First-principles data

DFT-LDA run on AlNbO4 [#13], Sn on the Al site, on 1 of 8 sublattice sites finished: calculated maximum bandgap in the neighbourhood of the Fermi energy = 2.996 eV, calculated energy gap between occupied and unoccupied states = 0.000 eV
TASK run on α-MnMoO4 [C2/m], Ga substituting for Mn (site 2 of 2), 1 in 4 (remark: not the ground state) finished: calculated maximum bandgap in the neighbourhood of the Fermi energy = 1.782 eV, calculated energy gap between occupied and unoccupied states = 0.021 eV
HSE run on tetragonal SrTiO3 [I4/mcm], Re substituting for Sr, 1 in 8 finished: calculated maximum bandgap in the neighbourhood of the Fermi energy = 2.120 eV, calculated energy gap between occupied and unoccupied states = 0.000 eV, largest local spin magnetic moment μ_spin = 1.635 μB [measured: undoped SrTiO3 (perovskite, I4/mcm): band gap = 3.26 eV (single crystal, 3 K, optical absorption)]
HSE run on orthorhombic AgCNS, Sn on the Ag site, on 1 of 8 sublattice sites finished: calculated maximum bandgap in the neighbourhood of the Fermi energy = 1.417 eV, calculated energy gap between occupied and unoccupied states = 0.967 eV, M_tot per cell = 1 μB, largest local spin magnetic moment μ_spin = 0.297 μB [measured: AgCNS (C2/c): band gap = 3.4 eV (powder, nanostructure, diffuse reflectance)]